We ran r2SCAN+rVV10 on AgAl$_{3}$Sb$_{2}$Te$_{2}$ [No. 115] and found that its computed least direct gap is 1.26 eV. When CsAlO$_{2}$ (cesium aluminate) [No. 227] is calculated with r2SCAN0, the computed least direct gap is 7.58 eV, the density is 4.84 g/cm³ and the energy above competing phases is -166 meV/atom. We ran HSE06 on LaYTe3 [Cmcm] and found that its computed least direct gap is 1.06 eV and its computed band gap with spin-orbit coupling is 0.37 eV. Experiment gives BaZrN2 (P4/nmm) a smallest direct gap of 1.99 eV (298 K, diffuse reflectance) and a band gap of 1.97 eV (polycrystal, optical absorption edge). We ran HSE06 on BaZrN2 [P4/nmm] and found that its computed least direct gap is 2.10 eV, its computed band gap with spin-orbit coupling is 2.04 eV, its density is 5.88 g/cm³ and its energy above competing phases is -135 meV/atom. We ran HSE06 on CuHg$_{2}$AlSe$_{4}$ [No. 82] and found that its computed least direct gap is 0.88 eV. Experiment gives Li2PdF6 (P42/mnm) a density of 4 g/cm³ (Na2SnF6 type, pycnometry). When Li2PdF6 [P42/mnm] is calculated with r2SCAN0, the computed least direct gap is 5.62 eV, the density is 4.15 g/cm³ and the energy above competing phases is -137 meV/atom. In experiments on In2S3 (β, I41/amd), the smallest direct gap is 2.0 eV (300 K, optical). When In$_{2}$S$_{3}$ (indium sulfide) [No. 70] is calculated with r2SCAN+rVV10, the computed least direct gap is 1.44 eV. We ran HSE06 on Mg$_{3}$In$_{2}$Se$_{6}$ [No. 146] and found that its computed least direct gap is 2.00 eV. We ran HSE06 on Na2CdSn3O8 [R-3m] and found that its computed least direct gap is 3.15 eV, its density is 5.54 g/cm³ and its energy above competing phases is 13 meV/atom. As measured, In0.5Ga0.5N (alloy, wurtzite, P63mc) has a band gap of 1.75 eV (film, 295 K, optical absorption). When ordered In$_{0.5}$Ga$_{0.5}$N [No. 156] is calculated with HSE06, the computed least direct gap is 1.45 eV, the computed band gap with spin-orbit coupling is 1.44 eV, the density is 6.59 g/cm³ and the energy above competing phases is 119 meV/atom. When Y2Si2O7 (C2/m) is measured, the density is 4.02 g/cm³ (β, theoretical (X-ray) density). We ran PBE0 on β-yttrium disilicate [No. 12] and found that its computed least direct gap is 7.37 eV, its computed band gap with spin-orbit coupling is 7.37 eV, its density is 4.02 g/cm³ and its energy above competing phases is -21 meV/atom. When K2MnSe2 [Ibam] is calculated with HSE06, the computed least direct gap is 3.33 eV and the computed band gap with spin-orbit coupling is 3.17 eV.